Experimentally, unstrained CrNiAs (P-62m) has an ordered moment of 1.25 μB (powder, for Cr, neutron diffraction). According to PBE, CrNiAs (space group P-62m) (-2.4% biaxial strain in the (0001) plane) has a spin polarization near the Fermi level of 49.32 %, a maximum spin magnetic moment on a single atom of 2.679 μ_B and an average in-plane stress (σ$_{xx}$ + σ$_{yy}$)/2 (tensile > 0) of -4.928 GPa. At the PBE level, C$_2$HgTi$_2$ (space group P4mm) (-0.75% strain applied along the [110] axis) shows a DOS near E$_F$ (about ±0.2 eV) of 0.281 states/eV per atom, a strain energy of 0.662 meV atom⁻¹ and a stress along the uniaxial loading direction (positive for tension) of -1.675 GPa. At the PBE level, Cu$_3$PtSn$_4$ (space group P2/m) (biaxially strained by -1% in the (010) plane) shows a distance from Sn to its farthest first-shell neighbor of 2.777 Å and a strain along the (010) plane normal of 1.223 %. According to PBEsol, InN$_4$Sc$_2$Y (space group P2/m) (biaxially strained by +2.4% in the (001) plane) has a conduction-band effective mass of 0.28 m_0. According to PBEsol, CoFe$_2$Ni (space group P-6m2) has a lattice constant a of 2.453 Å, a cell parameter along the c axis of 8.114 Å, a mass per unit volume of 9.004 g/cm³ and an average nearest-neighbor distance ⟨d$_{NN}$⟩ of 2.453 Å. At the revTPSS level, HfSi$_4$Ti$_2$Zr (space group Pm) (biaxially strained by +1.2% in the (001) plane) shows a DOS near E$_F$ (about ±0.2 eV) of 0.274 states/eV per atom. According to PBEsol, C$_2$N$_3$Ti$_5$ (space group I4/mmm) has a mass per unit volume of 5.315 g/cm³, an average nearest-neighbor distance ⟨d$_{NN}$⟩ of 2.101 Å, a lattice constant a of 3.000 Å, a cell parameter along the c axis of 21.20 Å and a mean distance d$_{avg}$ of the 6 nearest atoms from the Ti site of 2.121 Å. According to optB88-vdW, BrN$_2$PTa$_2$ (space group Pc) has a DOS near E$_F$ (about ±0.4 eV) of 0.363 states/eV per atom. According to LDA, CNa$_6$Se (space group P-6m2) (remark: doubtful: it includes the strain energy of another functional's geometry) has a heat of formation of 0.13 eV per atom. As measured, AsGa (phase not stated) has a Debye temperature of 342 K (80 K, calorimetric). At the GFN1-xTB (tight binding) level, AsGa (space group P6$_3$/mmc) shows a Debye temperature (elastic) of 201.7 K. According to PBE, SnGeSb4Te8 (space group Cm) (-1% uniaxial strain along [001]) has a lattice constant a of 13.91 Å, a lattice parameter b of 6.157 Å, a cell parameter along the c axis of 12.32 Å, a mass per unit volume of 5.876 g/cm³, an average nearest-neighbor distance ⟨d$_{NN}$⟩ of 2.883 Å and a shortest Sn nearest-neighbour distance of 2.907 Å. According to PET-OMAD-S (machine-learned potential), OPYZn (space group R-3m) (+1.6% equibiaxial strain in (10-10), other strain components zero) has a strain energy of 6.034 meV atom⁻¹ and an average in-plane stress (σ$_{xx}$ + σ$_{yy}$)/2 (tensile > 0) of 3.658 GPa.